Calculated properties

We ran r2SCAN0 on Ti4O7 (P-1) and found that its volume is 10.6 Å³/atom. In experiments on it, the volume is 10.60 Å³/atom (diffraction).
We ran HSE06 on CsGdZnTe3 (cesium gadolinium zinc telluride) (#63) and found that its volume is 37.8 Å³/atom. Measurements on it find a volume of 35.98 Å³/atom (153 K, diffraction).
When clathrate-I Ba4Au3Ge20 is calculated with vdW-DF-cx, the lattice constant a is 10.815 Å. As measured, Ba4Au3Ge20 (Pm-3n) has a = 10.797 Å (clathrate type I, 298 K).
When Yb (#225) is calculated with optB88-vdW, the lattice constant a is 5.117 Å. As measured, it has a = 5.46 Å (fcc, 298 K).
We ran revPBE on RbOs2O6 (Fd-3m) and found that its energy of formation is -1.09 eV/atom.
We ran PBE0 on wurtzite GaN (#186) and found that its bulk modulus is 200 GPa. In the lab, it shows a bulk modulus of 210 GPa (isotropic average of measured elastic constants).
When B2 Bi2 O7 Zn1 (#32) is calculated with revPBE, the volume is 12.9 Å³/atom. Measurements on it find a volume of 12.13 Å³/atom (293 K, diffraction).
When half-Heusler ZrCoSb (#216) is calculated with r2SCAN+rVV10, the elastic constant C33 is 301 GPa, the elastic constant C44 is 74.6 GPa and the elastic constant C66 is 74.6 GPa.
When akimotoite (MgSiO3) is calculated with revTPSS, the energy of formation is -2.81 eV/atom. As measured, it has a formation enthalpy of -1486.6 kJ/mol (ilmenite, 298 K).
When Pd2In3 intermetallic (#164) is calculated with vdW-DF2, the lattice constant a is 4.821 Å and the lattice constant c is 5.863 Å. In the lab, it shows a = 4.537, c = 5.508 Å.
We ran r2SCAN0 on MgO (Fm-3m) and found that its highest phonon at Γ with LO-TO splitting is 747 cm⁻¹ and its LO phonon at Γ is 747 cm⁻¹. When MgO (Fm-3m) is measured, the zone-centre LO phonon is 718 cm⁻¹ (NaCl type).
When bromellite (BeO) is calculated with BLYP, the longitudinal speed of sound is 11.9 km/s, the transverse speed of sound is 7.34 km/s and the Debye temperature is 1252 K. In the lab, it shows a longitudinal speed of sound of 12.16 km/s (298 K), a transverse speed of sound of 7.3 km/s and a Debye temperature of 1260 K (hexagonal).
We ran PET-OMAD, harmonic, on a structure that the potential relaxed and DFT didn't on B2 CsCl (remark: without LO-TO splitting) and found that its top optical phonon is 91 cm-1. When CsCl (Pm-3m) is measured, the highest zone-centre phonon is 101 cm⁻¹ (film, far-infrared transmission).
We ran revPBE on CaB3O3(OH)5·4H2O (P21/c) (remark: it relaxed far from the starting structure) and found that its elastic constant C33 is 32.6 GPa, its elastic constant C44 is 9.3 GPa and its elastic constant C66 is 11.4 GPa.
We ran HSEsol on Tl2O (thallium oxide) (#166) and found that its lattice constant a is 3.476 Å and its lattice constant c is 38.524 Å. As measured, Tl2O (R-3m) has a = 3.516, c = 37.84 Å (anti-CdI2 polytype, rhombohedral).
When cubic NaClO3 is calculated with HSE06+D3, the lattice constant a is 6.500 Å. As measured, NaClO3 (P213) has a = 6.58 Å (G0_1 (NaClO3 type), diffraction).
When chalcopyrite ZnGeAs2 (#122) is calculated with SCAN, the energy of formation is -0.19 eV/atom. As measured, it has a formation enthalpy of -73.2 kJ/mol, or -0.19 eV/atom.
When L12 TaRh3 (Pm-3m) is calculated with LAK, the lattice constant a is 3.917 Å. When it is measured, a = 3.86 Å.
When Fe2MnSi (iron manganese silicide) (#225) is calculated with rev-vdW-DF2 (remark: in its own antiferromagnetic order), the net moment is 0.00 μB/atom. Experiment gives Fe2MnSi (Fm-3m) a saturation moment per atom of 0.575 μB (saturation magnetization).
We ran PBE0 on Cs1 I1 O3 (#160) and found that its computed least direct gap is 5.27 eV. As measured, it has a band gap of 4.2 eV (powder).
We ran HSE06+D3 on Eu1 Ge1 K2 Se5 (#14) and found that its volume is 27.4 Å³/atom. In experiments on it, the volume is 29.22 Å³/atom (167 K, diffraction).
We ran HSE06+D3 on CsGdCdSe3 (cesium gadolinium cadmium selenide) (#63) and found that its volume is 30.1 Å³/atom. Measurements on CsGdCdSe3 (Cmcm) find a volume of 31.48 Å³/atom (153 K, diffraction).
We ran PET-OMat (a learned potential that was trained on PBE), at its own relaxed structure and not DFT's on antifluorite Rb2O and found that its volume is 26.9 Å³/atom. Measurements on it find a volume of 25.52 Å³/atom (diffraction).
When Ga2Sn2S5 (gallium tin sulfide) (#33) is calculated with LDA, the lattice constant a is 12.180 Å, the lattice constant b is 6.119 Å and the lattice constant c is 10.614 Å. As measured, Ga2Sn2S5 (Pna21) has a = 12.41, b = 6.22, c = 10.88 Å (diffraction, on the paper's own axes).